| compound | symmetry | case | observed | theory | result |
|---|---|---|---|---|---|
| ordered Sn0.25Si0.25Ge0.5 | R3m | +2.4% uniaxial strain along [0001], other dimensions held | - | PBEsol | D(E) averaged from about 0.2 eV below to about 0.2 eV above E_F 0.075 states/eV per atom; elastic strain energy 5.857 meV/atom; uniaxial stress (+ tensile, − compressive) 2.973 GPa |
| bcc Fe | Im-3m | at 6 GPa | Fe (Im-3m) at ambient pressure: plasma energy 4.09 eV (by Drude fit to optical constants); Fe (bcc, Im-3m) at ambient pressure: ordered moment 2.22 μB (for Fe, polarised neutron diffraction) | PBE | D(E) averaged from about 0.2 eV below to about 0.2 eV above E_F 0.933 states/eV per atom; average electron speed at the Fermi level 4.019 10⁵ m/s; spin polarisation of the electronic states near the Fermi level 47.64 %; maximum local spin moment 2.249 μB; direction-averaged ω_p 6.743 eV; directionally averaged resistivity–mean free path product 5.412 10⁻¹⁶ Ω m² |